With optPBE-vdW, we obtain for tetragonal Al3 Co4 Si1 in P4/mmm, no. 123 (at 10 GPa) a magnetic moment per atom of 0.14 Bohr magnetons per atom.

Calculations on orthorhombic Bi1 Mg2 N4 Sb1 in Pmn2_1, no. 31 with HSE06 yield a theoretical electronic band gap of 1.54 eV.

With HSE06, we obtain for delafossite AgAlO2 in R-3m, no. 166 a theoretical smallest valence-to-conduction band gap at the same k-point of 4.200 eV.

With GGA-PBEsol, we obtain for rhombohedral Ca1 Ge3 Mn3 O12 Si1 in R-3, no. 148 (remark: not the ground state) a compression modulus of 205 GPa.

With r²SCAN, we obtain for orthorhombic Be3 S1 Te3 Zn1 in Ima2, no. 46 a directionally averaged hole effective mass (harmonic mean) of 0.329 m0 and a ΔE vs. R3m order of 3.564 meV/atom.

Calculations on kotulskite (PdTe) in P63/mmc (+2.25% shear strain between [1-100] and [0001]) with PBEsol+DMFT yield a maximum long-time d-shell magnetic moment in the paramagnetic phase of 0.030 Bohr magnetons, a largest instantaneous d-shell moment m_inst of 0.746 Bohr magnetons and a QP mass enhancement of 1.031.

Calculations on tetragonal Fe1 Ga1 Ti1 in I4mm, no. 107 with r²SCAN+SOC (remark: doubtful) yield a near-Fermi-level density of states (DOS, window half-width ≈ 0.2 eV) of 0.349 states/eV per atom, a maximum local spin moment of 2.071 Bohr magnetons and a largest magnitude of the atomic orbital moment μL of 0.041 Bohr magnetons.

Calculations on orthorhombic LaTaO4 (-3% strain applied along the [100] axis) with GGA-PBEsol yield an E_strain of 12.32 meV/atom and a stress along the uniaxial loading direction (positive for tension) of -9.197 GPa.

With r²SCAN, we obtain for monoclinic As1 Se5 Zr4 in C2/m, no. 12 ((001) plane strained biaxially by -1.2%) an a-axis length of 16.38 Å, a lattice constant b of 3.770 Å, a lattice parameter c of 7.747 Å, a density ρ of 5.916 g cm⁻³, a ⟨dNN⟩ of 2.668 Å and a minimum distance from Zr to its nearest neighbors of 2.651 Å.

Calculations on MnTe in P63/mmc with GGA-PBEsol (remark: not the ground state) yield a magnetic moment per atom of 1.82 Bohr magnetons per atom.

With r²SCAN+D3(BJ), we obtain for orthorhombic Br5 Cl1 O6 Os3 in Fmm2, no. 42 (+2% strain applied along the [100] axis) an average volume per atom of 20.5 Å3/atom.

Calculations on tetragonal B2 Fe2 N3 Y3 in I4/mmm, no. 139 (↑↓↑↓ spin stacking of (101) planes) with GGA-PBEsol yield a near-Fermi-level density of states (DOS, window half-width ≈ 0.2 eV) of 0.512 states/eV per atom, a maximum local spin moment of 0.257 Bohr magnetons and a ΔE relative to the FM-initialized calculation of 123.7 meV per Fe atom.

With r²SCAN, we obtain for monoclinic Ir1 O6 Sr2 Zr1 in C2/m, no. 12 an a-axis length of 9.844 Å, a lattice constant b of 5.677 Å, a lattice parameter c of 5.738 Å, a density ρ of 7.054 g cm⁻³, a ⟨dNN⟩ of 2.116 Å and a conventional-cell β of 125.5 deg.

Calculations on rosiaite-type NiSb2O6 with PET-OMat-S (machine-learned potential) yield an average volume per atom of 11.9 Å3/atom.

With HSE06, we obtain for rhombohedral O6 Si2 Sn1 Zn1 in R3, no. 146 (lattice fixed to that of SnZnGe2O6) a theoretical smallest valence-to-conduction band gap at the same k-point of 4.118 eV and a median optical transition energy of 9.614 eV.

With GGA-PBEsol, we obtain for CsGeH in P21/m a directionally averaged hole effective mass (harmonic mean) of 0.902 m0, a Hill shear modulus of 6.94 GPa, a modulus of elasticity (Hill average) of 17.74 GPa, a Poisson's ratio from the Hill-averaged bulk and shear moduli of 0.278 and a speed of sound (longitudinal, polycrystalline) of 2.300 km s⁻¹.

Calculations on 15R-SiC (+1.6% strain applied along the [1-100] axis) with GGA-PBEsol yield a me* of 0.34 m0. When unstrained SiC (15R, R3m) is measured, the electron mass is 1 m_e.

With mBJ, we obtain for Ag2POF5 in Imm2 a me* of 0.76 m0.

Calculations on monoclinic As3 Sb1 Te6 in P2_1/m, no. 11 ((001) plane strained biaxially by +3.6%) with revTPSS yield a theoretical smallest valence-to-conduction band gap at the same k-point of 0.446 eV.

Calculations on triclinic C24H20ClNO2Se2 in P-1, no. 2 with rVV10 yield a theoretical smallest valence-to-conduction band gap at the same k-point of 0.874 eV.

With QSGW, we obtain for wolframite-type MgWO4 in P2/c (+1% biaxial strain in the (001) plane) a theoretical smallest valence-to-conduction band gap at the same k-point of 6.341 eV. As measured, unstrained MgWO4 (wolframite, P2/c) has a band gap of 4.06 eV (direct, optical absorption).

With SevenNet-0+D3(BJ) (machine-learned potential), we obtain for PSF3 in Pmn21 (at 2 GPa) (remark: doubtful: it relaxed to a cell whose proportions differ from the given one's by over 8%) an average volume per atom of 15.0 Å3/atom.

With r²SCAN+rVV10, we obtain for orthorhombic Fe1 Mn1 Ni5 Pt1 in Amm2, no. 38 a formation energy per atom of -0.24 eV/atom.

With Stillinger-Weber (force field), we obtain for 6H-ZnS an average volume per atom of 19.7 Å3/atom. When ZnS (16-layer polytype, P63mc) is measured, the volume is 19.78 Å³/atom (diffraction).

Calculations on monoclinic C6H4BrNO3 in P2_1/c, no. 14 (at 1 GPa) with HSE06+D3 yield a d_max from C to its first coordination shell of 1.405 Å and a relative change in volume ΔV/V0 of -7.873 %.

With PBEsol+DMFT, we obtain for trigonal Bi2 Mn1 O6 in P-31m, no. 162 a maximum long-time d-shell magnetic moment in the paramagnetic phase of 3.106 Bohr magnetons and a largest instantaneous d-shell moment m_inst of 3.332 Bohr magnetons.

Calculations on monoclinic Co3 Ni4 Pd1 in C2/m, no. 12 with GGA-PBEsol yield a magnetic moment per atom of 0.99 Bohr magnetons per atom.

Calculations on wurtzite ZnO in P63mc (+2.4% biaxial strain in the (10-10) plane, other dimensions held) with HSE06 yield a theoretical electronic band gap of 2.32 eV. As measured, unstrained ZnO (wurtzite, P63mc) has a band gap of 3.37 eV (bulk).

With SevenNet-l3i5 (machine-learned potential), we obtain for orthorhombic In3 Ni5 in Cmmm, no. 65 ((010) plane strained biaxially by -1.6%) an average volume per atom of 14.3 Å3/atom.

Calculations on orthorhombic Hf3 N2 Ti1 in Amm2, no. 38 ((001) plane strained biaxially by -0.5%) with PET-OMAD-S (machine-learned potential) yield an average volume per atom of 14.2 Å3/atom.

With GGA-PBEsol, we obtain for tetragonal Au1 Os1 Sc2 in P4/mmm, no. 123 a θD from the mean sound velocity of 286.9 K.

With PET-OMat-S (machine-learned potential), we obtain for trigonal C6 Cu3 Fe1 N6 in P-31m, no. 162 ((11-20) plane strained biaxially by -0.5%) an average volume per atom of 17.4 Å3/atom.